DFT (LDA) run on CaTiCd4Sb4 in P2/m, +2.4% uniaxial strain along [010] finished: net moment = 0.2 μB/atom
DFT (PBEsol) run on Fe3Co10Pt in P3m1, (0001) biaxial strain, ε = +2% finished: net moment = 1.7 μB/atom
PBE+U run on SrFe2P4O14 in P-1 finished: net moment = 0.0 μB/atom
DFT (PBEsol) run on YbMn2SbBi in P3m1, +1.6% uniaxial strain along [0001], other dimensions held (remark: 4f moments left out) finished: net moment = 0.0 μB/atom
PW91 run on ScFeRh in Imma, (001) biaxial strain, ε = +3% finished: net moment = 0.8 μB/atom
DFT (PBE) run on Co2B in I4/mcm, (001) biaxial strain, ε = -1.5% finished: net moment = 0.7 μB/atom; vs observed: Co2B (I4/mcm): net moment = 0.54 μB/atom (at a low temperature, by magnetometry, on a single crystal)
DFT (PBE) run on VSnS4, sheet, +1.5% biaxial strain in its plane finished: net moment = 0.1 μB/atom
DFT (PBE) run on Zr2CoSi2 in C2/m finished: net moment = 0.0 μB/atom
DFT (LDA) run on FeNiB in Fmmm, (010) biaxial strain, ε = -1% finished: net moment = 0.7 μB/atom
LAK run on HfTiV2O8 in Imm2, +0.8% biaxial strain in the (001) plane finished: net moment = 0.2 μB/atom
PBE+U run on Na2Co2Nb4O13 in C2/m finished: net moment = 0.3 μB/atom
DFT (PBEsol) run on CoAg2Cu in Ama2, uniaxial strain ε = -2% along [010] finished: net moment = 0.4 μB/atom
DFT (PBE) run on TiSiCSn in P3m1 finished: net moment = 0.1 μB/atom
DFT (LDA) run on Fe3Co2 in Fmmm, under biaxial strain of +2.25% in the (001) plane, other dimensions fixed finished: net moment = 2.2 μB/atom
DFT (PBE) run on Nb3Ni4C7 in Cmcm finished: net moment = 0.0 μB/atom
LAK run on Fe2Si in P63/mmc finished: net moment = 1.5 μB/atom
DFT (PBEsol) run on PdMnSb in I-4m2, on the lattice of CuMnSb finished: net moment = 0.0 μB/atom; vs observed: unstrained PdMnSb (C1b, F-43m): saturation moment per atom = 1.32 μB
PBE+U run on YCrO3 in Pnma, +2.4% shear strain between [100] and [001] (remark: not the ground state) finished: net moment = 0.6 μB/atom
DFT (r2SCAN) run on MgZn3Cr8O16 in Cm finished: net moment = 0.0 μB/atom
revPBE run on α-MnS in Fm-3m, -1.2% biaxial strain in the (001) plane (remark: not the ground state) finished: net moment = 2.2 μB/atom
LAK run on Mg2VO4 in Fd-3m, magnetic moments reversed on every other (001) plane finished: net moment = 0.0 μB/atom
DFT (LDA) run on Mn3SnN in R-3m, +1.6% biaxial strain in the (0001) plane finished: net moment = 0.0 μB/atom; vs observed: unstrained Mn3SnN (perovskite, Pm-3m): saturation moment per atom = 0.396 μB (ferromagnetic, per Mn atom)
DFT (LDA) run on MnAuAl4 in I422 finished: net moment = 0.3 μB/atom
PW91+U run on Ba2LaFeO6 in Fm-3m finished: net moment = 0.3 μB/atom
DFT (PBEsol) run on CoCu in R-3m finished: net moment = 0.8 μB/atom
DFT (PBE) run on AgCo in R-3m finished: net moment = 0.9 μB/atom
DFT (PBEsol) run on Ru2RhCo in Pmm2, +1% biaxial strain in the (001) plane finished: net moment = 0.0 μB/atom
DFT (PBE) run on hexagonal FeGe in P6/mmm finished: net moment = 0.7 μB/atom; vs observed: FeGe (P213): net moment = 0.5 μB/atom (on a bulk sample)
PBE+U run on Li3Ni3MnO8 in C2/m finished: net moment = 0.4 μB/atom
RPBE run on Sb2RuFeO6 in R3 finished: net moment = 0.4 μB/atom
TASK run on O3-KCrS2 finished: net moment = 0.8 μB/atom
DFT (LDA) run on MnNbCl6 in P-31m finished: net moment = 0.5 μB/atom